Simulation summary

| Crystal | Space group | System | Functional | Result | experimental value |
|---|---|---|---|---|---|
| chalcopyrite-type ZnSnSb2 | - | -1% [110] uniaxial strain | r2SCAN meta-GGA | softest optical mode frequency at q = 0 (negative if unstable) 48.56 cm^-1 | - |
| rhombohedral ordered In0.5Ga0.5P0.25As0.75 | R3m | under 4 GPa | PET-OMAD-S (machine-learned potential) | softest optical mode frequency at q = 0 (negative if unstable) 31.67 cm^-1 | - |
| tetragonal intermetallic Ba10CaLa | I4/mmm | (100)-plane biaxial strain: +1% | r2SCAN meta-GGA | softest optical mode frequency at q = 0 (negative if unstable) 28.18 cm^-1 | - |
| delta-Al3Ni2 | P-3m1 | -2% uniaxial strain along [11-20] | DFT (PBEsol) | softest optical mode frequency at q = 0 (negative if unstable) 202.2 cm^-1 | - |
| monoclinic ordered SnPbSTe0.5Se0.5 | Pm | - | rVV10 | softest optical mode frequency at q = 0 (negative if unstable) 21.64 cm^-1 | - |
| monoclinic KAsF4 | C2 | +1.5% (001) biaxial strain, out-of-plane dimension fixed | r2SCAN+D3(BJ)-ATM | softest optical mode frequency at q = 0 (negative if unstable) 89.83 cm^-1; mean electronic dielectric constant ε∞ 2.128; directionally averaged long-wavelength refractive index 1.459 | - |
| tetragonal Al6PAs5 | P-4m2 | - | DFT (PBEsol) | softest optical mode frequency at q = 0 (negative if unstable) 64.22 cm^-1; mean electronic dielectric constant ε∞ 9.334; κl,avg (300 K) 42.69 W m⁻¹ K⁻¹; κ_lat ⊥ c at 300 K 48.02 W m⁻¹ K⁻¹; c-axis component of the lattice thermal conductivity tensor at 300 K 32.02 W m⁻¹ K⁻¹; isotopically pure lattice thermal conductivity κ_pure at 300 K, averaged over x, y and z 42.69 W m⁻¹ K⁻¹ | - |
| tetragonal RbMg4Sb3 (rubidium magnesium antimonide) | P4/mmm | under 4 GPa | DFT (PBEsol) | softest optical mode frequency at q = 0 (negative if unstable) 64.87 cm^-1 | - |
| tetragonal ordered ZnSe0.4Te0.6 | I-4m2 | - | r2SCAN meta-GGA | softest optical mode frequency at q = 0 (negative if unstable) 45.38 cm^-1; κl,avg (300 K) 10.54 W m⁻¹ K⁻¹; κ_lat ⊥ c at 300 K 11.66 W m⁻¹ K⁻¹; isotopically pure lattice thermal conductivity κ_pure at 300 K, averaged over x, y and z 10.93 W m⁻¹ K⁻¹ | - |
| trigonal Sc2C (scandium carbide) | P-3m1 | (0001)-plane biaxial strain: -0.5% | HSE06 hybrid DFT | softest optical mode frequency at q = 0 (negative if unstable) 204.9 cm^-1 | - |
| orthorhombic ordered In0.25Ga0.75N | Pmm2 | - | DFT (PBEsol) | softest optical mode frequency at q = 0 (negative if unstable) 110.0 cm^-1; κl,avg (300 K) 82.78 W m⁻¹ K⁻¹; isotopically pure lattice thermal conductivity κ_pure at 300 K, averaged over x, y and z 93.54 W m⁻¹ K⁻¹ | In0.25Ga0.75N (alloy, P63mc): thermal conductivity 2.8 W/(m K) (film, 608 nm, 295 K, time-domain thermoreflectance) |
| rhombohedral ScCd3AlO6 (scandium cadmium aluminum oxide) | R3m | - | DFT (PBEsol) | softest optical mode frequency at q = 0 (negative if unstable) 25.77 cm^-1 | - |
| V2CGa | R-3m | - | SevenNet-0 (machine-learned potential) | softest optical mode frequency at q = 0 (negative if unstable) 105.0 cm^-1 | - |
| triclinic Cs3LuBrCl5 | P1 | - | HISS | softest optical mode frequency at q = 0 (negative if unstable) 17.91 cm^-1 | - |
| orthorhombic ordered Cd0.8Zn0.2S0.4Se0.6 | Imm2 | - | DFT (PBEsol) | softest optical mode frequency at q = 0 (negative if unstable) 36.04 cm^-1 | - |
| rhombohedral ordered Cs1.5Li1.5Bi | R-3m | - | WC | softest optical mode frequency at q = 0 (negative if unstable) 33.34 cm^-1 | - |
| orthorhombic VMo2TaS8 (vanadium molybdenum tantalum sulfide) | Pmm2 | - | r2SCAN+D3(BJ) | softest optical mode frequency at q = 0 (negative if unstable) 27.06 cm^-1 | - |
| hexagonal intermetallic Y3NiIn2Al3 | P-62m | - | DFT (PBEsol) | softest optical mode frequency at q = 0 (negative if unstable) 101.3 cm^-1; e-ph resistivity at 300 K (I ∥ ab) 24.90 μΩ cm; e-ph resistivity at 300 K (I ∥ c) 54.87 μΩ cm; electron-phonon coupling constant λ 0.187; electronic mean free path at T = 300 K 10.52 nm | - |
| tetragonal NbAs (niobium arsenide) | I41md | (110)-plane biaxial strain: +2% | vdW-DF3-opt2 | softest optical mode frequency at q = 0 (negative if unstable) 139.0 cm^-1 | - |
| Pb2TeCl2 | P-3m1 | - | DFT-LDA | softest optical mode frequency at q = 0 (negative if unstable) 51.81 cm^-1 | - |
| tetragonal intermetallic MnRh2Al3 | P4/mmm | (001)-plane biaxial strain: -1.5% | SevenNet-0 (machine-learned potential) | softest optical mode frequency at q = 0 (negative if unstable) 101.2 cm^-1 | - |
| hexagonal BaMgOPo | P63mc | (0001)-plane biaxial strain: +2% | r2SCAN meta-GGA | softest optical mode frequency at q = 0 (negative if unstable) 38.25 cm^-1 | - |
| K2S2O5 | P21/m | - | PET-MAD-S 1.6+D3(BJ) (machine-learned potential) | softest optical mode frequency at q = 0 (negative if unstable) 58.18 cm^-1 | - |
| cubic intermetallic NiPt3Al8 | Pm-3m | - | EAM (force field) | softest optical mode frequency at q = 0 (negative if unstable) 15.39 cm^-1 | - |